Computed values

At the r²SCAN+U level, Mg6FeO8 (Fm-3m) shows a phonon cutoff frequency of 693 cm^-1, a maximum longitudinal phonon frequency at the Gamma point of 692 cm^-1, a DOS-weighted average phonon frequency ωav of 410 cm^-1, a Debye temperature from the mean phonon frequency of 786 K, a largest gap in the vibrational density of states (VDOS) of 0 cm^-1 and a ZPE of 76.2 meV atom⁻¹.
At the r2SCAN level, BaAl2O4 (barium monoaluminate) (Ama2) shows a phonon cutoff frequency of 958 cm^-1, a maximum longitudinal phonon frequency at the Gamma point of 958 cm^-1, a DOS-weighted average phonon frequency ωav of 414 cm^-1, a Debye temperature from the mean phonon frequency of 795 K, a largest gap in the vibrational density of states (VDOS) of 71 cm^-1 and a ZPE of 77.0 meV atom⁻¹. When BaAl2O4 (P63) is measured, the Debye temperature is 428 K (polycrystal, calorimetric, relaxation calorimetry).
At the r2SCAN level, Dy2OS2 (P21/c) shows a phonon cutoff frequency of 529 cm^-1, a DOS-weighted average phonon frequency ωav of 227 cm^-1, a Debye temperature from the mean phonon frequency of 436 K, a largest gap in the vibrational density of states (VDOS) of 69 cm^-1, a ZPE of 42.3 meV atom⁻¹ and a specific heat at constant volume at 298 K of 0.273 J/(g K).
At the r²SCAN+U level, Cu2AlCrO4 (P-3m1) shows a phonon cutoff frequency of 849 cm^-1, a DOS-weighted average phonon frequency ωav of 396 cm^-1, a Debye temperature from the mean phonon frequency of 760 K, a largest gap in the vibrational density of states (VDOS) of 0 cm^-1, a ZPE of 73.7 meV atom⁻¹ and a specific heat at constant volume at 298 K of 0.535 J/(g K).
At the r2SCAN level, zinc-blende cobalt mononitride shows a phonon cutoff frequency of 636 cm^-1, a DOS-weighted average phonon frequency ωav of 367 cm^-1, a Debye temperature from the mean phonon frequency of 704 K, a largest gap in the vibrational density of states (VDOS) of 188 cm^-1, a ZPE of 68.3 meV atom⁻¹ and a specific heat at constant volume at 298 K of 0.512 J/(g K).
At the r²SCAN+U+rVV10 level, Ra2MnCl6 (P21/c) shows a phonon cutoff frequency of 261 cm^-1, a maximum longitudinal phonon frequency at the Gamma point of 261 cm^-1, a DOS-weighted average phonon frequency ωav of 132 cm^-1, a Debye temperature from the mean phonon frequency of 254 K, a largest gap in the vibrational density of states (VDOS) of 11 cm^-1 and a ZPE of 24.6 meV atom⁻¹.
At the r2SCAN level, Pt5ZnP (P4/mmm) shows a phonon cutoff frequency of 336 cm^-1, a DOS-weighted average phonon frequency ωav of 143 cm^-1, a Debye temperature from the mean phonon frequency of 274 K, a largest gap in the vibrational density of states (VDOS) of 59 cm^-1, a ZPE of 26.6 meV atom⁻¹ and a specific heat at constant volume at 298 K of 0.155 J/(g K).
According to r2SCAN, Y6CrSi2S14 (P1) has a phonon cutoff frequency of 577 cm^-1, a maximum longitudinal phonon frequency at the Gamma point of 574 cm^-1, a DOS-weighted average phonon frequency ωav of 228 cm^-1, a Debye temperature from the mean phonon frequency of 438 K, a largest gap in the vibrational density of states (VDOS) of 93 cm^-1 and a ZPE of 42.5 meV atom⁻¹.
At the r²SCAN+U level, perovskite sodium uranate(V) shows a phonon cutoff frequency of 785 cm^-1, a DOS-weighted average phonon frequency ωav of 269 cm^-1, a Debye temperature from the mean phonon frequency of 515 K, a largest gap in the vibrational density of states (VDOS) of 258 cm^-1, a ZPE of 50.0 meV atom⁻¹ and a specific heat at constant volume at 298 K of 0.343 J/(g K).
According to r2SCAN, LiCa3RuO6 (R-3c) has a phonon cutoff frequency of 717 cm^-1, a DOS-weighted average phonon frequency ωav of 326 cm^-1, a Debye temperature from the mean phonon frequency of 625 K, a largest gap in the vibrational density of states (VDOS) of 85 cm^-1, a ZPE of 60.6 meV atom⁻¹ and a specific heat at constant volume at 298 K of 0.677 J/(g K).
At the r2SCAN level, NdOF (neodymium oxyfluoride) (Pnma) shows a phonon cutoff frequency of 588 cm^-1, a maximum longitudinal phonon frequency at the Gamma point of 588 cm^-1, a DOS-weighted average phonon frequency ωav of 266 cm^-1, a Debye temperature from the mean phonon frequency of 511 K, a largest gap in the vibrational density of states (VDOS) of 45 cm^-1 and a ZPE of 49.5 meV atom⁻¹.
At the r2SCAN level, AgPdMoO5 (C2/c) (remark: has imaginary modes; may be too low, without LO-TO splitting) shows a phonon cutoff frequency of 910 cm^-1.
At the r²SCAN+rVV10 level, Sb2S3 (antimony sulfide) (P21/c) shows a phonon cutoff frequency of 350 cm^-1, a DOS-weighted average phonon frequency ωav of 177 cm^-1, a Debye temperature from the mean phonon frequency of 340 K, a largest gap in the vibrational density of states (VDOS) of 60 cm^-1, a ZPE of 32.9 meV atom⁻¹ and a specific heat at constant volume at 298 K of 0.340 J/(g K). Measurements on Sb2S3 (orthorhombic, Pnma) find a Debye temperature of 310 K.
At the r2SCAN level, Sr2LaTaN4 (Pmn21) shows a phonon cutoff frequency of 806 cm^-1, a maximum longitudinal phonon frequency at the Gamma point of 797 cm^-1, a DOS-weighted average phonon frequency ωav of 299 cm^-1, a Debye temperature from the mean phonon frequency of 573 K, a largest gap in the vibrational density of states (VDOS) of 76 cm^-1 and a ZPE of 55.6 meV atom⁻¹.
According to r²SCAN+rVV10, In2Te5 (diindium pentatelluride) (C2/m) has a phonon cutoff frequency of 206 cm^-1.
According to r2SCAN, Sm2O3 (samaria) (P-3m1) has a phonon cutoff frequency of 605 cm^-1, a maximum longitudinal phonon frequency at the Gamma point of 605 cm^-1, a DOS-weighted average phonon frequency ωav of 289 cm^-1, a Debye temperature from the mean phonon frequency of 554 K, a largest gap in the vibrational density of states (VDOS) of 0 cm^-1 and a ZPE of 53.7 meV atom⁻¹. As measured, Sm2O3 (phase not stated) has a Debye temperature of 426 K.
According to r²SCAN+rVV10, Ba3AlS4Br (Pnma) has a phonon cutoff frequency of 517 cm^-1, a maximum longitudinal phonon frequency at the Gamma point of 517 cm^-1, a DOS-weighted average phonon frequency ωav of 171 cm^-1, a Debye temperature from the mean phonon frequency of 328 K, a largest gap in the vibrational density of states (VDOS) of 130 cm^-1 and a ZPE of 31.8 meV atom⁻¹.
According to r2SCAN, MoSBr (F-43m) has a phonon cutoff frequency of 473 cm^-1, a maximum longitudinal phonon frequency at the Gamma point of 467 cm^-1, a DOS-weighted average phonon frequency ωav of 231 cm^-1, a Debye temperature from the mean phonon frequency of 444 K, a largest gap in the vibrational density of states (VDOS) of 56 cm^-1 and a ZPE of 43.0 meV atom⁻¹.
At the r2SCAN level, MgZnS2 (P3m1) shows a phonon cutoff frequency of 416 cm^-1, a maximum longitudinal phonon frequency at the Gamma point of 416 cm^-1, a DOS-weighted average phonon frequency ωav of 230 cm^-1, a Debye temperature from the mean phonon frequency of 442 K, a largest gap in the vibrational density of states (VDOS) of 6 cm^-1 and a ZPE of 42.8 meV atom⁻¹.
According to r²SCAN+rVV10, MgIn2S4 (I-42m) has a phonon cutoff frequency of 382 cm^-1, a maximum longitudinal phonon frequency at the Gamma point of 382 cm^-1, a DOS-weighted average phonon frequency ωav of 213 cm^-1, a Debye temperature from the mean phonon frequency of 409 K, a largest gap in the vibrational density of states (VDOS) of 25 cm^-1 and a ZPE of 39.6 meV atom⁻¹.
According to r²SCAN+U, KFe(HPO3)2 (P63mc) has a phonon cutoff frequency of 2561 cm^-1, a DOS-weighted average phonon frequency ωav of 613 cm^-1, a Debye temperature from the mean phonon frequency of 1175 K, a largest gap in the vibrational density of states (VDOS) of 1347 cm^-1, a ZPE of 113.9 meV atom⁻¹ and a specific heat at constant volume at 298 K of 0.717 J/(g K).
According to r2SCAN, BaHfN2 (P4/nmm) has a phonon cutoff frequency of 753 cm^-1, a maximum longitudinal phonon frequency at the Gamma point of 748 cm^-1, a DOS-weighted average phonon frequency ωav of 284 cm^-1, a Debye temperature from the mean phonon frequency of 546 K, a largest gap in the vibrational density of states (VDOS) of 0 cm^-1 and a ZPE of 52.9 meV atom⁻¹.
At the r2SCAN level, Na5PuO6 (C2/m) shows a phonon cutoff frequency of 671 cm^-1, a DOS-weighted average phonon frequency ωav of 294 cm^-1, a Debye temperature from the mean phonon frequency of 563 K, a largest gap in the vibrational density of states (VDOS) of 25 cm^-1, a ZPE of 54.6 meV atom⁻¹ and a specific heat at constant volume at 298 K of 0.546 J/(g K).
At the r²SCAN+rVV10 level, BSeF (P3m1) shows a phonon cutoff frequency of 1284 cm^-1, a maximum longitudinal phonon frequency at the Gamma point of 1284 cm^-1, a DOS-weighted average phonon frequency ωav of 394 cm^-1, a Debye temperature from the mean phonon frequency of 755 K, a largest gap in the vibrational density of states (VDOS) of 451 cm^-1 and a ZPE of 73.2 meV atom⁻¹.